* Pd2CuSn4 (R-3m): PBEsol computed E_gap 0.0 eV
* (110)-oriented AgPd4 surface (Immm, no. 71), 9.0 Å film: HSE06 computed E_gap 0.0 eV
* (100)-oriented Ga2Pt2Ca surface (I4/mmm, no. 139), 4.1 Å film: PBEsol computed E_gap 0.0 eV
* (010)-oriented orthorhombic ZnGeN2 surface, 12.8 Å film: HSE06 computed E_gap 2.9 eV [measured: bulk ZnGeN2 (Pna21): band gap 3.2 eV (powder, diffuse reflectance at room temperature)]
* HfZr2TiN4 (P-6m2), (11-20) surface, 6.2 Å film: r2SCAN+SOC computed E_gap 0.0 eV
* (100)-oriented SnAu2BaSb surface (I-4m2, no. 119), 4.7 Å film: r2SCAN computed E_gap 0.0 eV
* (010)-oriented ordered CaS0.8Se0.2 surface (C2/m, no. 12), 6.0 Å film: HSE12s computed E_gap 2.2 eV
* FeMoV2 (Pmma, no. 51): PBEsol+SOC computed E_gap 0.0 eV